Calculated properties

With r2SCANh, we obtain for Na2Ni7O14 (space group No. 2) a theoretical least direct gap of 1.53 eV, a density of 4.28 g/cm³ and an energy above competing phases of 50 meV/atom.
Calculations on pyrochlore gadolinium zirconate with HSE06 yield a theoretical least direct gap of 4.66 eV.
Calculations on chalcopyrite CuAlS2 (space group I-42d) with HSEsol yield a theoretical least direct gap of 3.07 eV, a density of 3.54 g/cm³ and an energy above competing phases of -78 meV/atom. Measurements on it find a band gap of 3.5 eV (chalcopyrite) and a density of 3.45 g/cm³.
With HSE06, we obtain for CuRhSnS4 (space group No. 74) a theoretical least direct gap of 1.72 eV, a density of 5.25 g/cm³ and an energy above competing phases of -79 meV/atom.
Calculations on LuYO2(O2) (space group No. 8) with HSE06 yield a theoretical least direct gap of 5.93 eV.
With HSE06, we obtain for Ho3TaO7 (space group No. 20) (remark: 4f levels left out) a theoretical least direct gap of 5.35 eV and a theoretical band gap with spin-orbit coupling of 5.02 eV.
Calculations on wurtzite-stannite Cu2HgSiS4 with HSE06+D3 yield a theoretical least direct gap of 1.82 eV, a theoretical band gap with spin-orbit coupling of 1.82 eV, a density of 5.37 g/cm³ and an energy above competing phases of -29 meV/atom. Experimentally, it has a density of 5.2271 g/cm³ (orthorhombic, X-ray density).
Calculations on CdSnAsP (space group No. 24) with HSE06+D3 yield a theoretical least direct gap of 0.91 eV, a theoretical band gap with spin-orbit coupling of 0.86 eV, a density of 5.43 g/cm³ and an energy above competing phases of 4 meV/atom.
With HSE06, we obtain for CaHgO2 (space group No. 166) a theoretical least direct gap of 4.31 eV, a theoretical band gap with spin-orbit coupling of 3.79 eV, a density of 6.48 g/cm³ and an energy above competing phases of -129 meV/atom.
With HSE06, we obtain for Mg2ZnO3 (space group No. 164) a theoretical least direct gap of 5.11 eV.
With HSE06, we obtain for Sr2CdWO6 (space group No. 14) a theoretical least direct gap of 4.84 eV, a density of 6.91 g/cm³ and an energy above competing phases of -18 meV/atom.
Calculations on wurtzite-stannite copper cadmium germanium sulfide (space group No. 31) with HSE06 yield a theoretical least direct gap of 1.68 eV and a theoretical band gap with spin-orbit coupling of 1.67 eV. Measurements on it find a band gap of 2.05 eV (orthorhombic wurtzite-like, quoted from earlier experiment) and a band gap of 2.05 eV (orthorhombic).
With HSE06, we obtain for KYGeS4 (space group No. 4) a theoretical least direct gap of 3.56 eV and a theoretical band gap with spin-orbit coupling of 3.51 eV. Measurements on it find a band gap of 3.15 eV.
Calculations on HgAs2 (space group No. 164) with HSE06 yield a theoretical least direct gap of 1.43 eV and a theoretical band gap with spin-orbit coupling of 0.51 eV.
Calculations on Cu3PSe2S2 (space group No. 31) with HSE06 yield a theoretical least direct gap of 1.60 eV and a theoretical band gap with spin-orbit coupling of 1.58 eV.
With HSE06, we obtain for MgSc2Zr4O12 (space group No. 2) a theoretical least direct gap of 5.60 eV.
Calculations on Ag2CdSiTe4 (space group No. 121) with HSE06 yield a theoretical least direct gap of 1.11 eV and a theoretical band gap with spin-orbit coupling of 0.88 eV.
Calculations on SrSiTeO6 (space group No. 149) with r²SCAN yield a theoretical least direct gap of 4.50 eV.
With HSE06, we obtain for Hg3SeS2 (space group No. 9) a theoretical least direct gap of 0.14 eV.
Calculations on InSiTe3 (space group No. 162) with HSE06 yield a theoretical least direct gap of 1.20 eV.
Calculations on GeSiO4 (space group No. 152) with HSE06 yield a theoretical least direct gap of 6.59 eV, a theoretical band gap with spin-orbit coupling of 6.49 eV, a density of 3.39 g/cm³ and an energy above competing phases of 21 meV/atom.
With r²SCAN, we obtain for Ac2O3 (actinium sesquioxide) (space group No. 206) a theoretical least direct gap of 3.16 eV.
With HSE06, we obtain for InAsS3 (space group No. 36) a theoretical least direct gap of 2.06 eV and a theoretical band gap with spin-orbit coupling of 1.48 eV.
With HSE06, we obtain for Sn2WO5 (space group No. 14) a theoretical least direct gap of 2.90 eV.